DFT results

HfSn2PtSe8 (C2/m, No. 12) by MACE-MPA-0 (machine-learned potential) → bulk modulus 26 GPa
GaIn3O6 (R-3) by r2SCAN → bulk modulus 146 GPa
Cu (Fm-3m) by PET-OMat-S (machine-learned potential) → bulk modulus 145 GPa [measured: bulk modulus = 140 GPa (293 K, soft)]
rock-salt ZrC (Fm-3m) by SevenNet-0 (machine-learned potential) → bulk modulus 243 GPa [measured: bulk modulus = 223 GPa (cubic, polycrystal, 293 K)]
InBPAs (Ima2) by PET-OMat-S (machine-learned potential) → bulk modulus 83 GPa
Al3PAsSb (P3m1, No. 156) by PET-MAD-S 1.6 (machine-learned potential) → bulk modulus 64 GPa
Nb6BiSb (Pm-3, No. 200) by PBEsol → bulk modulus 182 GPa
rock-salt InAs (Fm-3m, No. 225) by PBEsol → bulk modulus 72 GPa [measured: bulk modulus = 40.6 GPa (6-coordinate, high-pressure phase)]
ordered HgS0.5Se0.5 (R3m, No. 160) by PBEsol → bulk modulus 55 GPa
ordered Sr0.5Ca0.5 (Pmma, No. 51) by PET-OMat-S (machine-learned potential) → bulk modulus 14 GPa
zinc-blende GaSb (F-43m) by PBEsol → bulk modulus 51 GPa [measured: bulk modulus = 57 GPa (zincblende)]
Hf2ZrWN4 (P2/m, No. 10) by PET-OMat-S (machine-learned potential) → bulk modulus 278 GPa
ordered In0.5Ga0.5P0.5As0.5 (Pmm2, No. 25) by PET-OMat-S (machine-learned potential) → bulk modulus 59 GPa
LuIn2AlO6 (R3, No. 146) by SevenNet-l3i5 (machine-learned potential) → bulk modulus 159 GPa
Ga5AlP4As2 (Cm, No. 8) by PET-OMat-S+D3(BJ) (machine-learned potential) → bulk modulus 77 GPa
Bi2SbTe3 (P-3m1, No. 164) by PET-OMat-S (machine-learned potential) → bulk modulus 46 GPa
rock-salt HfN (Fm-3m, No. 225) by r2SCAN → bulk modulus 292 GPa [measured: bulk modulus = 306 GPa (rock salt, from single-crystal elastic constants)]
ordered GaTe0.25Se0.25S0.5 (P3m1, No. 156) by PET-OMat-S+D3(BJ) (machine-learned potential) → bulk modulus 31 GPa
CsSnI2Br perovskite (P4/mmm, No. 123) by PET-MAD-S 1.6 (machine-learned potential) → bulk modulus 17 GPa
ordered Sc0.75Al0.25N (P4/mmm, No. 123) by SevenNet-0 (machine-learned potential) → bulk modulus 218 GPa
K2S3 (Pnma, No. 62) by LDA → bulk modulus 25 GPa
KSbO3 (R-3, No. 148) by PBE → bulk modulus 63 GPa
Mg3SeTe2 (Imm2, No. 44) by PET-MAD-S 1.6 (machine-learned potential) → bulk modulus 39 GPa
Ni4TiSiO8 (F-43m, No. 216) by PBEsol → bulk modulus 208 GPa
CsF (P63/mmc, No. 194) by PET-OMat-S+D3(BJ) (machine-learned potential) → bulk modulus 18 GPa [measured: CsF (Fm-3m): bulk modulus = 25 GPa (295 K, average of room-temperature measurements in Landolt-Börnstein)]
ZnO (F-43m, No. 216) by PBEsol → bulk modulus 145 GPa [measured: ZnO (P63mc): bulk modulus = 144.7 GPa (optical interferometry)]
ordered Ta0.5Nb0.5 (Cmmm, No. 65) by revPBE → bulk modulus 182 GPa
SnWO5 (Pm, No. 6) by PET-OMat-S (machine-learned potential) → bulk modulus 118 GPa
SnPbSi2O8 (Pm, No. 6) by MACE-MPA-0 (machine-learned potential) → bulk modulus 191 GPa
LuS (P63/mmc, No. 194) by PBE → bulk modulus 100 GPa
ordered Sn0.5Ge0.5 (P63mc, No. 186) by WC → bulk modulus 53 GPa
AuAg (P-6m2, No. 187) by PET-OMAD-S (machine-learned potential) → bulk modulus 140 GPa